Calculated properties

Within PBEsol, the (100) surface of BaSn2O3 (space group Imma) (9.2 Å film) is found to have an ionization potential of 4.2 eV. The (11-20) face of Al₂NP (space group No. 160) (3.5 Å film) was studied in r2SCAN, where its EA equals 3.0 eV. AlGaInAs₃ (space group No. 156) was studied in HSE06, where its lattice constant a equals 4.114 Å, its unit cell dimension c equals 10.10 Å, its density equals 4.896 g/cc, its mean NN distance equals 2.482 Å and its smallest interatomic separation equals 2.449 Å. The (001) face of wolframite-type indium vanadate (4.9 Å film) was studied in PBEsol+U, where its ionization potential equals 8.0 eV. cubic perovskite SRO was studied in r2SCAN, where its bulk modulus equals 182 GPa. In experiments on SrRuO3 (Pnma), the bulk modulus is 171.5 GPa (polycrystal, speeds of sound). A zinc atom occupying a gold lattice site in AuFe₄Ta (space group No. 216) (1 in 4) was studied in r2SCAN, where its lattice constant a equals 6.827 Å, its average distance from the dopant site to its 16 nearest neighbors equals 2.836 Å and its relative change in mean atomic volume equals -1.109 %. B-gadolinium oxide was studied in PBEsol, where its lattice constant a equals 13.99 Å, its lattice constant b equals 3.541 Å and its unit cell dimension c equals 8.689 Å. Measurements on Gd2O3 (C2/m) find a = 14.07, b = 3.57, c = 8.75 Å (monoclinic, powder XRD, on the paper's own axes). Within r2SCAN, NiZrMg (space group No. 189) is found to have a lattice constant a of 7.146 Å, a unit cell dimension c of 3.508 Å, a density of 5.595 g/cc, a mean NN distance of 2.643 Å and an average bond length from Zr to its 11 closest atoms of 2.955 Å. Within r²SCAN+D3(BJ), an atomically thin sheet of strontium hydride iodide (SrHI) (space group No. 129) (1 layer) is found to have an ionization potential of 6.8 eV. Within SOGGA, the (10-10) surface of Sc3Zn4Si2 (space group P-62m) (16.7 Å film) is found to have an E_vac − E_F of 3.3 eV. Within PET-MAD-S 1.6 (machine-learned potential), Ir3Rh (space group Pm-3m) is found to have an average volume per atom of 14 Å³/atom. Within HSE06, the (10-11) face of Cu₆Pt (space group No. 166) (10.4 Å film) is found to have an E_vac − E_F of 4.3 eV. Within r2SCAN, an oxygen atom occupying a fluorine lattice site in cubic calcium fluoride (3.12% O) is found to have a total spin moment per cell of 1 μ_B and a largest on-site spin moment of 0.871 μ_B. The (100) face of AlZn₃Ca (space group No. 107) (8.3 Å film) was studied in PBEsol, where its E_vac − E_F equals 3.8 eV. Within HSE06, TlCdCsCl₆ (space group No. 149) is found to have a computed largest energy gap near the Fermi level of 3.754 eV and a computed highest occupied to lowest unoccupied eigenvalue gap of 3.754 eV. MoNb₂Ge₂ (space group No. 127) was studied in HSE06, where its computed band gap equals 0.0 eV.